DFT results

K4SiGeP4 in No. 23, uniaxially strained by +2% along [001] by HISS -> calculated Eg^dir 2.534 eV
Sc2S2Te in No. 71, biaxial ε∥ = +4.5%, (100) plane by M08-HX -> calculated Eg^dir 4.580 eV
Ti3HfSi2C6 in No. 156, +1.5% biaxial (0001) strain at constant perpendicular cell length by HSE06 -> calculated Eg^dir 1.612 eV
RhBiI6 in No. 5, -2.25% strain along the [100] axis, no transverse cell relaxation by r2SCANh -> calculated Eg^dir 2.009 eV
Cd4PbTe2Se3 in No. 8 by PBEsol -> calculated Eg^dir 1.374 eV
SrGeP2O8 in C2/m by CAM-B3LYP -> calculated Eg^dir 10.00 eV
Sr2SI2 in No. 164 by HSE06+D3 -> calculated Eg^dir 4.476 eV
K2SrTa2O7 in I4/mmm by DSH -> calculated Eg^dir 5.617 eV
Ge6SiO8 in No. 216 by DD-r2SCANH -> calculated Eg^dir 4.396 eV, median energy of optical transitions 8.424 eV
Na4H2O2BrCl in Pm by vdW-DF-C09 -> calculated Eg^dir 3.658 eV
Hg4Pb2Se3S3 in No. 1, biaxial ε∥ = +1%, (001) plane by evGW0@r2SCAN -> calculated Eg^dir 2.185 eV
ferroelectric LiTaO3 in R3c by evGW0@r2SCAN -> calculated Eg^dir 5.946 eV [expt.: smallest direct gap = 4.9 eV (298 K)]
AuPS2 in No. 8 by HSE06+D3(BJ) -> calculated Eg^dir 1.229 eV
Mg2Pb2SnS5 in R3m by TASK -> calculated Eg^dir 1.724 eV
VKOBr3Cl in No. 1, +1.5% biaxial (001) strain at constant perpendicular cell length by HSE06 -> calculated Eg^dir 2.068 eV
PbHfO3 in P21/m by Hartree-Fock -> calculated Eg^dir 9.610 eV [expt.: PbHfO3 (perovskite, Pbam): band gap = 3.4 eV (optical measurement)]